Crystal & Symmetry & System & Method & Remark & Result & experimental value \\
\hline
Ba2Ru7O18 (barium ruthenium oxide) & P-1, No. 2 & S incorporated on the O sublattice (S(O)) (site 8 of 9), site fraction 1/18 & r2SCAN & doubtful & D(E) averaged from about 0.4 eV below to about 0.4 eV above EF 0.358 states/eV per atom; spin polarisation of the electronic states near the Fermi level -18.91 %; total spin magnetic moment of the cell 2.345 μB; maximum spin magnetic moment on a single atom 1.346 μB & - \\
PtFe intermetallic & Pmma, No. 51 & - & MS-PBEl & - & magnetic moment per atom 1.74 Bohr magnetons per atom & PtFe (P4/mmm): saturation moment per atom 1.7 μB (magnetization) \\
HfSnS4 (hafnium tin sulfide) & Pmc2_1, No. 26 & - & rVV10 & - & heat of formation -1.04 eV/atom & - \\
AgCuAl3 intermetallic & P-3m1, No. 164 & - & HSE06 & - & D(E) averaged from about 0.2 eV below to about 0.2 eV above EF 0.221 states/eV per atom & - \\
Pd8ZnIn2 intermetallic & C2/m, No. 12 & (110) facet, film thickness 11.7 Å & PET-OMat-S (machine-learned potential) & - & γ_surf 1.33 J/m² & - \\
Zr3As2 & - & (001) film, about 10 Å thick & HSE06 & - & D(E) averaged from about 0.2 eV below to about 0.2 eV above EF 0.499 states/eV per atom & - \\
Sr5BiAs2 & Fmmm & Sb substituting for As, 1 in 8 & PBEsol & - & D(E) averaged from about 0.4 eV below to about 0.4 eV above EF 0.313 states/eV per atom & - \\
Nb2MoRu intermetallic & Fm-3m, No. 225 & Fe incorporated on the Mo sublattice (Fe(Mo)), site fraction 1/8 & r2SCAN+rVV10 & - & substitution energy E_sub 0.58 eV & - \\
Au3In intermetallic & Pm-3m, No. 221 & neutral C interstitial (C(i)), 32-site supercell, μ_Au at the Au-rich limit & PBEsol & doubtful & formation enthalpy 3.82 eV & - \\
La2RhPdGe4 (lanthanum rhodium palladium germanide) & Amm2, No. 38 & - & MACE-MPA-0 (machine-learned potential) & without LO-TO splitting & highest phonon wavenumber at q = 0 (without LO–TO splitting) 224 cm^-1 & - \\
Y8FeGa2 intermetallic & C2/m, No. 12 & (110) facet, film thickness 9.5 Å & MS0 & doubtful: it includes the strain energy of another functional's geometry & γ_surf 1.03 J/m² & - \\
CdHgZn2S4 (cadmium mercury zinc sulfide) & I-4, No. 82 & - & PBEsol & - & volume per atom 22.0 Å³/atom & - \\